r²SCAN predicts that Ba3Y4O9 (space group R-3, rhombohedral) has a formation energy from the elements of -3.47 eV atom⁻¹.
DFT-LDA predicts that ordered SrZn0.5Cd1.5GaSi (space group C2, monoclinic) (remark: doubtful: it includes the strain energy of another functional's geometry) has a formation energy from the elements of -0.35 eV atom⁻¹.
MS2 predicts that ordered IrIn0.5Al0.5 (space group P4/mmm, tetragonal) (remark: doubtful: it includes the strain energy of another functional's geometry) has a formation energy from the elements of -0.50 eV atom⁻¹.
MACE-MPA-0 (machine-learned potential) gives Y2SeH4 (space group R-3m, rhombohedral) a formation energy from the elements of -1.04 eV atom⁻¹.
r2SCAN+rVV10 gives ZrPdNiSn (space group F-43m, cubic) a formation energy from the elements of -0.62 eV atom⁻¹.
PET-OMat-S (machine-learned potential) predicts that Hg2Zn3S3Se2 (space group R3m) has a formation energy from the elements of -0.49 eV atom⁻¹.
SCAN predicts that ordered In0.25Ga0.75As0.5Sb0.25P0.25 (space group Pm, monoclinic) (remark: doubtful: it includes the strain energy of another functional's geometry) has a formation energy from the elements of -0.26 eV atom⁻¹.
r²SCAN gives Bi2Te2Se (space group Immm, orthorhombic) a formation energy from the elements of -0.24 eV atom⁻¹. Experimentally, Bi2Te2Se (R-3m) has a formation enthalpy of -101.6 kJ/mol, or -0.2106 eV/atom (powder, 298 K, EMF of concentration cells).
DFT-LDA predicts that YAgTe2 (space group P-3m1, trigonal) has a formation energy from the elements of -0.91 eV atom⁻¹.
DFT-LDA gives Ag2CuIn (space group Pmmm) (remark: doubtful: it includes the strain energy of another functional's geometry) a formation energy from the elements of 0.01 eV atom⁻¹.
r²SCAN predicts that ZrTaIr6 (space group P4/mmm, tetragonal) has a formation energy from the elements of -0.79 eV atom⁻¹.
r²SCAN predicts that LiPd2Cu9 (space group P-3m1) has a formation energy from the elements of -0.08 eV atom⁻¹.
MACE-MPA-0 (machine-learned potential) predicts that PrGaSe2 (space group Pm, monoclinic) has a formation energy from the elements of -1.32 eV atom⁻¹.
HSE predicts that SnPbGe3Si3 (space group Pm) has a formation energy from the elements of 0.17 eV atom⁻¹.
r²SCAN predicts that ordered Mg0.25Cd1.75C (space group P-43m, cubic) has a formation energy from the elements of 0.91 eV atom⁻¹.
MACE-MPA-0 (machine-learned potential) gives Zr8FeNi3 (space group P422, tetragonal) a formation energy from the elements of -0.28 eV atom⁻¹.